Simulation summary

r2SCAN predicts that ordered Sn₀.₂₅Si₀.₂₅Ge₀.₅ in I4̄2d has a lattice constant a of 5.836 Å, a lattice constant c of 11.57 Å, a density of 4.921 g/cm³, a mean distance to the nearest neighbour of 2.468 Å and a mean distance from Sn to its 4 nearest neighbours of 2.639 Å. LDA gives the point defect Ge_Si[0] (next to 1 C) in Si₂CGe in R3m (28-site supercell, all Δμ = 0 relative to the elemental phases) (remark: doubtful: it includes the strain energy of another functional's geometry) a formation energy of 0.5 eV. LDA gives the (001) surface of orthorhombic InS in Pnnm (3.9 Å film) an electron affinity of 4.3 eV. PBE gives NaLiCa6N2 in P-6m2 a density of states within about 0.4 eV of the Fermi level of 0.546 states/eV per atom. LDA gives the point defect Ni_Ag[0] in RuNi₂AgAl₄ in P4/mmm (calculated in a cell of 32 atoms) a mean outward shift of the defect site's first shell of neighbours of -0.107 Å and a largest shift of a host atom of 0.107 Å. PBE predicts that the (10-10) surface of HfTiN2 in P-3m1 (8.0 Å film) has a calculated band gap of 0.0 eV. MACE-MPA-0 (machine-learned potential) predicts that the point defect V_O[0] in corundum-type gallium sesquioxide (40-atom supercell, Ga-rich conditions) has a formation energy of 1.5 eV. PBE+D3(BJ) gives a freestanding sheet of YBi₂SbS₆ in Cm (2-layer-thick film) a mean distance to the nearest neighbour of 2.672 Å, a height between the outermost atoms of 15.53 Å and a mean spacing of the layers of 9.114 Å. PET-OMAD-S (machine-learned potential) gives Pt2Ga3 in P-3m1 a volume of 16 Å³ per atom. When it is measured, the volume is 15.95 Å³/atom (diffraction). MACE-MPA-0 (machine-learned potential) gives ordered Hf₀.₇₅Zr₀.₂₅O₂ in P1 a volume of 12 Å³ per atom. SevenNet-l3i5+D3(BJ) (machine-learned potential) gives the point defect W_Mo[0] (site 2 of 3) in ordered W₀.₂₅Mo₀.₇₅S₂ in Pmm2 (24-site supercell, all Δμ = 0 relative to the elemental phases) a formation energy of 0.1 eV. r2SCAN gives the (10-10) surface of 4H-SiC in P63mc (8.0 Å film, hydrogen-capped) an ionization potential of 5.2 eV. HSE06 predicts that the (112̄0) surface of wurtzite mercury(II) sulfide in P6₃mc (4.2 Å slab) has an ionization potential of 6.2 eV. When HgS (phase not stated) is measured, the ionisation energy is 5.9 eV (photoelectric threshold). LDA gives a neutral Cu vacancy in θ-CuGa2 in P4/mmm (24-atom cell, Ga-rich) (remark: doubtful: it includes the strain energy of another functional's geometry) a formation energy of 0.4 eV. PET-OMat-S (machine-learned potential) gives Hf₃CN₂ in P3̄m1 an elastic constant C44 of 171.9 GPa. PBE+D3(BJ) gives Hf2SSeTe2 in Cm a lattice constant a of 14.22 Å, a lattice constant b of 3.744 Å, a lattice constant c of 6.528 Å, a density of 7.578 g/cm³, a mean distance to the nearest neighbour of 2.670 Å and a β of the conventional cell of 114.2 °. r2SCAN+D3(BJ) gives a neutral Sn-on-Se antisite in Sn2GeSe6 in P-31m (27-atom cell, from the pure elements) (remark: doubtful) a formation energy of 0.7 eV. PET-OMAD-S (machine-learned potential) predicts that Ta₃Ge₅Si in C2 (remark: without LO-TO splitting) has a highest zone-center phonon frequency of 350 cm⁻¹. HSE06 gives the point defect Mg_Ag in ScAgO₂ in P6₃/mmc (12.5% Mg substitution) (remark: doubtful: the k-mesh, or the interpolation on it, may be too coarse) a net spin moment of the cell of 1 μB and a largest spin moment on one atom of 0.072 μB. r2SCAN predicts that KNaLi6Pb2O8 in P1 has a mean electronic relative permittivity of 3.599 and a long-wavelength refractive index (mean over directions) of 1.897. rev-vdW-DF2 predicts that AuTlI₄ in P2₁/c has a mean spacing of the layers of 5.967 Å. PBE gives the (100) surface of ZrNiSi₂ in Pmn2₁ (3.8 Å slab) (remark: doubtful) a density of states within about 0.2 eV of the Fermi level of 0.423 states/eV per atom. AM05 predicts that the point defect V_Sc[0] in YScInN₃ in I4mm (calculated in a cell of 30 atoms) (remark: doubtful: the moment doesn't fit the electron count, so bands are partly filled on this k-mesh) has a calculated widest gap near the Fermi level of 1.046 eV and a calculated gap between filled and empty levels of 0.000 eV. PBE gives the point defect In_Si (site 2 of 2) in PtNiSi₂ in Pmn2₁ (12.5% In substitution) a density of states within about 0.4 eV of the Fermi level of 0.290 states/eV per atom. PBEsol gives the (110) surface of FeIrAl2 in Fm-3m (6.2 Å film) a work function of 4.8 eV. PBEsol gives the (110) surface of B2 ScAl in Pm3̄m (11.8 Å slab) a surface energy of 1.5 J/m². PET-OMat-S (machine-learned potential) predicts that the point defect Co_Ru[0] in Ru₂CoNiAl₄ in R3̄m (32-site supercell, all Δμ = 0 relative to the elemental phases) has a formation energy of 0.3 eV. PBE predicts that the point defect Zn_Sn[0] in ordered ZnSn₀.₅Ge₀.₅O₃ in R3 (calculated in a cell of 40 atoms) has a mean outward shift of the defect site's first shell of neighbours of 0.042 Å and a largest shift of a host atom of 0.321 Å. PBEsol predicts that ordered Ga₀.₈Al₀.₂As in Imm2 has a volume of 23 Å³ per atom. HSE06@PBE predicts that bismuth selenide iodide in Pnma has a calculated smallest direct gap of 2.245 eV. In experiments on BiSeI (Pnma), the smallest direct gap is 1.39 eV (film, room-temperature photoluminescence peak). HSE06 gives ScBiSb₂Te₆ in Cm a calculated band gap of 0.9 eV. revPBE gives the point defect V_O[0] (next to 2 Li, 1 Ni and 1 W) in Li₂NiW₂O₈ in P1̄ (calculated in a cell of 26 atoms) (remark: doubtful: the moment doesn't fit the electron count, so bands are partly filled on this k-mesh) a net spin moment of the cell of 3.318 μB and a largest spin moment on one atom of 1.373 μB.